DFT results

a Pourbaix diagram (r2SCAN, with tabulated energies of ions and oxides) gives Pb(OH)I in C2/m a maximum fraction of atoms other than O and H dissolved or released as gas at pH 5 to 9 and 0.6 to 1 V of 100 %, a product-to-parent volume ratio for oxygen-bearing solids formed at the maximum decomposition driving force over pH 5 to 9 and 0.6 to 1 V of 0.0, a maximum aqueous decomposition free energy between pH 5 and 9 and between 0.6 and 1 V of 0.07 eV per atom and a decimal logarithm of the peak solubility in mol/kg for 5 ≤ pH ≤ 9 and 0.6 V ≤ E ≤ 1 V of -3.7.
a Pourbaix diagram (r2SCAN, with tabulated energies of ions and oxides) gives beta-lead(II) tellurite a maximum fraction of atoms other than O and H dissolved or released as gas at pH 5 to 9 and 0.6 to 1 V of 100 %, a product-to-parent volume ratio for oxygen-bearing solids formed at the maximum decomposition driving force over pH 5 to 9 and 0.6 to 1 V of 0.9 and a maximum aqueous decomposition free energy between pH 5 and 9 and between 0.6 and 1 V of 0.10 eV per atom.